Calculated properties

compound, symmetry, case, theory, remark, result, observed
Cu12S13Sb4 tetrahedrite, -, -, DFT-PBE, -, a 10.389 angstrom, "a = 10.327 Å (tetrahedrite, 298 K, X-ray diffraction)"
xenotime O4PY, I41/amd, on the r2SCAN structure, G0W0 from PBE, -, "computed smallest direct band-gap energy E_g,dir 8.96 eV", "optical gap = 8.55 eV (powder, 7 K, exciton peak in VUV luminescence excitation spectrum)"
berthierite (FeS4Sb2), -, -, r2SCAN+D4, in its own antiferromagnetic order, magnetic moment per atom 0.0 μ_B/atom, -
ErPO4, I41/amd, -, r2SCANh, -, atomic volume 12 A^3/atom, volume = 11.73 Å³/atom (diffraction)
Cs3Cu2I5, Pnma, -, r2SCAN+D4, -, "computed smallest direct band-gap energy E_g,dir 2.95 eV", "optical gap = 4.1 eV (300 K, lowest peak of the photoluminescence excitation spectrum)"
bcc V, -, -, optB86b-vdW, -, isotropic modulus of rigidity 28.5 GPa; polycrystalline Young's modulus E 81.5 GPa; polycrystalline Poisson's ratio ν 0.429; elastic constant C11 276 GPa; elastic constant C12 148 GPa; elastic constant C13 148 GPa, "shear modulus = 46.7 GPa (A2), Young's modulus = 130 GPa (bcc), Poisson's ratio = 0.365 (isotropic), C11 = 228 GPa (cubic, single crystal, 293 K), C12 = 118.7 GPa (single crystal, 298 K, adiabatic)"
Mn2SiO4, Pnma, -, B3LYP, in its own antiferromagnetic order, magnetic moment per atom 0.0 μ_B/atom, -
Cl3Cr, C2/m, -, vdW-DF-cx, -, spin magnetic moment of Cr 2.66 μB, "Cl3Cr (R-3): ordered moment = 2.86 μB (single crystal, for Cr, 5.5 K, single-crystal neutron diffraction)"
δ′-Al3Li, -, -, SCAN, -, formation energy -0.1 eV atom⁻¹, -
CNb2Sn MAX phase, -, -, DFT-r2SCAN, -, atomic volume 16 A^3/atom, -
monoclinic BLiO2, -, -, rev-vdW-DF2, -, computed electronic band gap 5.6 eV, optical gap = 7.56 eV (vacuum-UV transmission cutoff)
EuK2Se5Si, P21/c, on the r2SCAN+rVV10 structure, "r2SCAN+rVV10 with independent particles and HSE06's gap, where absorption reaches 1 per μm", -, computed opt. band gap 2.01 eV, band gap = 2.0 eV (monoclinic)
pseudobrookite MgO5Ti2, -, on the r2SCAN structure, PBE0, -, "computed smallest direct band-gap energy E_g,dir 5.29 eV", band gap = 3.4 eV (pseudobrookite)
monazite-type CrO4Pb, -, -, MS2, -, K_0 47 GPa, "bulk modulus = 57 GPa (powder, 295 K, X-ray diffraction in a diamond cell)"
S3Ti, P21/m, -, DFT-PBE, -, formation energy -1.0 eV atom⁻¹, -
ZrW2O8, P213, -, B3LYP, -, formation energy -2.8 eV atom⁻¹, -
6H-perovskite Ba3MgO9Sb2, -, -, PBE+D3, -, static dielectric constant 20, "static permittivity = 21.5 (ceramic, at 5.1 GHz)"
Ca2MgO7Si2, P-421m, -, r2SCAN0, -, atomic volume 13 A^3/atom, volume = 12.93 Å³/atom (diffraction)
rock-salt AgCl, -, -, HSEsol, -, formation energy -0.6 eV atom⁻¹, formation enthalpy = -127.07 kJ/mol (298.15 K)
Ca3Al2Si3O12, Ia-3d, -, r2SCAN+D4, -, atomic volume 10 A^3/atom, "volume = 10.39 Å³/atom (298 K, diffraction)"
LiGaO2, Pna21, on the r2SCAN structure, QSGW, -, computed electronic band gap 7.8 eV, band gap = 5.6 eV (orthorhombic)
Li2MoO4, R-3, -, PBE+U, -, static dielectric constant 6, "static permittivity = 5.61 (ceramic, microwave, cold sintered, 95.7% dense)"
hcp Re, P63/mmc, -, DFT-HSE06, -, K_0 406 GPa, "bulk modulus = 372 GPa (298 K, isothermal)"
rock-salt EuTe, -, -, BEEF-vdW, -, a 6.658 angstrom, "a = 6.594 Å (NaCl type, 298 K)"